Q: What does OFR2 give for Mn₂FeSi in F4̄3m, cubic (remark: doubtful)?
A: The formation energy from the elements is -0.38 eV per atom.

Q: What does SCAN give for Fe3Co2PdNi6 in Pm (remark: doubtful: it includes the strain energy of another functional's geometry)?
A: The formation energy from the elements is -0.07 eV per atom.

Task: estimate the DD-r²SCANH result for N (nitrogen) in C2/c, monoclinic.
Answer: calculated direct gap Eg,dir 15.05 eV
In the lab, N2 (Pa-3) shows an optical gap of 8.5 eV (film, 6 K, VUV absorption).

Q: What does GW (G₀W₀@r²SCAN) give for rock-salt YN in Fm-3m (-1.5% biaxial strain in the (111) plane)?
A: The calculated direct gap Eg,dir is 1.137 eV.
Measurements on unstrained YN (Fm-3m) find a smallest direct gap of 1.45 eV (powder, optical absorption edge).

Q: What does SCAN give for TaSiC₂ in R3m, rhombohedral?
A: The density of states within about 0.2 eV of the Fermi energy is 0.381 states/eV per atom and the mean carrier speed at the Fermi energy is 4.271 10⁵ m/s.

Q: What does DFT (PBEsol) give for CuVF₆ in R3̄, rhombohedral (remark: doubtful)?
A: The direction-averaged hole mass mh (harmonic mean) is 1.182 m_e.

Q: What does optB88-vdW give for NiCu₆ in R3̄, rhombohedral (remark: doubtful: it includes the strain energy of another functional's geometry)?
A: The formation energy from the elements is 0.01 eV per atom.

Q: What does DFT (PBEsol) give for CaMg₂AgSi in I4mm, tetragonal?
A: The formation energy from the elements is -0.30 eV per atom.

Q: What does DFT (PBEsol) give for Fe₃PtCo₄ in P4/mmm, tetragonal?
A: The formation energy from the elements is -0.02 eV per atom.

Task: estimate the TPSS result for Ti₂MoSi₂ in P4/mbm, tetragonal (remark: doubtful: it includes the strain energy of another functional's geometry).
Answer: formation energy from the elements -0.77 eV per atom

Q: What does OFR2 give for Li₇Mn₅O₁₂ in P2/m, monoclinic (-3% biaxial (100) strain at constant perpendicular cell length)?
A: The magnetic moment per atom is 0.50 μ_B/atom.

Task: estimate the rMGGAC result for Ca₂Ta₂O₇ (calcium pyrotantalate) in Fd3̄m, cubic ((001)-plane biaxial strain: +2%).
Answer: calculated band gap 2.82 eV

Task: estimate the DFT (PBEsol) result for CaAgZnSi2 in C2.
Answer: formation energy from the elements -0.36 eV per atom

Task: estimate the DFT-LDA result for ordered CdS₀.₂₅Se₀.₂₅Te₀.₅ in I4̄2m, tetragonal.
Answer: formation energy from the elements -0.45 eV per atom

Q: What does r2SCAN meta-GGA give for monteponite (cadmium(II) oxide) ((001)-plane biaxial strain: -0.8%) (remark: doubtful: the gap is so narrow that the bands may be crossed or inverted)?
A: The calculated direct gap Eg,dir is 1.482 eV.
Experimentally, CdO (Fm-3m) has a smallest direct gap of 2.26 eV (polycrystal, optical, degenerate n-type, annealed at 900 C, Burstein shifted, photocurrent spectroscopy).

Task: estimate the r2SCAN meta-GGA result for Nb₇Si in I4/mmm, tetragonal.
Answer: V/N 17.4 Å3/atom

Task: estimate the HSE06 hybrid DFT result for ordered GeMgS₀.₅Te₁.₅ in P4/mmm, tetragonal.
Answer: calculated band gap 0.24 eV

Task: estimate the HSE06 hybrid DFT result for a free-standing 2D crystal of Ge₂Bi₂Se₅.
Answer: me* 0.13 m_e

Task: estimate the r2SCAN meta-GGA result for MgZrO3 in P4mm.
Answer: V/N 14.1 Å3/atom

Q: What does DFT (PBEsol) give for HfSi₆C₇ in Imm2, orthorhombic?
A: The me* is 0.37 m_e.

Task: estimate the r2SCAN meta-GGA result for ordered Si₂.₅Sn₁.₅C in Cm, monoclinic (+2% [010] uniaxial strain) (remark: doubtful: the k-mesh, or the interpolation on it, may be too coarse).
Answer: energy relative to the unstrained structure -0.113 meV per atom and σ (uniaxial, tension positive) -0.449 GPa

Q: What does MACE-MPA-0 (machine-learned potential) give for RuNiAl2 in P4/mmm?
A: The V/N is 12.9 Å3/atom.

Task: estimate the HSE06 hybrid DFT result for TlLi2BiCl6 in R-3 (at 0.5 GPa).
Answer: volume strain εV -2.982 %

Task: estimate the rVV10 result for C2N4O4Te3 in C2/c.
Answer: formation energy from the elements 0.35 eV per atom

Q: What does DFT-LDA give for ordered Ba₀.₅Sr₀.₂₅Ca₀.₂₅S in P2/m, monoclinic (remark: doubtful)?
A: The me* is 0.43 m_e.

Q: What does r2SCAN meta-GGA give for NaCuIn₂Se₄ in C2, monoclinic?
A: The calculated band gap is 0.58 eV.

Q: What does DFT (PBEsol) give for FeCoPtAu₅ in Pmm2, orthorhombic?
A: The formation energy from the elements is 0.13 eV per atom.

Q: What does r2SCAN meta-GGA give for WCo in Pmma, orthorhombic?
A: The density of states within about 0.2 eV of the Fermi energy is 0.796 states/eV per atom and the mean carrier speed at the Fermi energy is 4.202 10⁵ m/s.

Task: estimate the HSE06 hybrid DFT result for ordered Cd₀.₅Zn₀.₅Se₀.₂₅Te₀.₇₅ in Fmm2, orthorhombic (Fmm2 site ordering).
Answer: calculated band gap 1.63 eV

Q: What does MACE-MPA-0 (machine-learned potential) give for Ag₃TaS₃Te in R3m, rhombohedral?
A: The lowest q = 0 optical phonon frequency ν_opt (minus sign if imaginary) is 30.11 1/cm.

Q: What does PET-OMat-S (machine-learned potential) give for HfTiRu₃ in P4mm, tetragonal?
A: The single-crystal elastic constant C44 is 63.97 GPa, the Voigt-Reuss-Hill Poisson ratio ν_VRH is 0.339, the isotropic aggregate VP is 4.865 km s⁻¹, the aggregate shear-wave velocity VS is 2.399 km s⁻¹ and the Debye temperature from elastic wave velocities is 320.0 K.

Task: estimate the MACE-MPA-0 (machine-learned potential) result for USb₂ (uranium diantimonide) in P4/nmm, tetragonal (remark: not the ground state).
Answer: polycrystalline shear modulus in the Voigt-Reuss-Hill approximation 31.03 GPa, Young's modulus (Voigt–Reuss–Hill average) 81.99 GPa, single-crystal elastic constant C11 121.3 GPa, single-crystal elastic constant C12 82.76 GPa, single-crystal elastic constant C13 41.23 GPa and single-crystal elastic constant C33 120.8 GPa